Simulation summary

compound & space group & system & lab value & method & result \\
\hline
ScMoO₄(IO₃) & No. 2 & - & - & DFT-HSE06 & calculated lowest direct bandgap 4.95 eV \\
Cs2HfF6 & P-3m1 & - & - & DFT-HSE06 & formation enthalpy -3.58 eV/atom \\
CoAlF₆ & No. 35 & - & - & r²SCAN+U & D_calc 3.27 g/cc; ΔE vs. competing phases 39 meV/atom \\
CsCoCl₃ & No. 194 & - & - & r²SCAN+U & formation enthalpy -1.61 eV/atom \\
CuNbN2 & R-3m & - & - & the RPA on formation and cohesion (on PBEsol's orbitals) & random-phase-approximation (RPA) formation energy -0.39 eV/atom \\
BaBe(OH)4 & I4cm & compare: mixture & - & PBEsol against the same mixture & formation energy with respect to competing phases (PBEsol) 37 meV/atom \\
BaFe₂O₆ & No. 162 & - & - & r²SCAN+U & formation enthalpy -1.61 eV/atom \\
BaPt₂As₂ & No. 139 & - & - & DFT-r2SCAN & magnetic moment per atom 0.00 Bohr magnetons per atom \\
Li₂Si₂S₅ & No. 82 & - & - & DFT-r2SCAN & D_calc 1.34 g/cc; ΔE vs. competing phases 64 meV/atom; atomization energy per atom 4.02 eV/atom \\
Zr₂TiNi₉ & No. 166 & - & - & DFT-PBEsol & magnetic moment per atom 0.00 Bohr magnetons per atom \\
Mo₅As₄ & No. 87 & - & - & DFT-PBE & mean atomic volume 17.1 Å³/atom \\
ZnPt(CN)₄ & No. 132 & - & - & DFT-r2SCAN & formation enthalpy 0.09 eV/atom \\
AlBS₃ & No. 2 & - & - & HSEsol & mean atomic volume 19.6 Å³/atom \\
TlAuS & Pmma & - & - & DFT-HSE06 & calculated lowest direct bandgap 0.88 eV \\
Ba₂CuReO₆ & No. 225 & - & - & DFT-r2SCAN & mean atomic volume 13.6 Å³/atom \\
α-HgS & No. 152 & - & volume 23.55 Å³/atom (diffraction) & DFT-r2SCAN & mean atomic volume 25.3 Å³/atom \\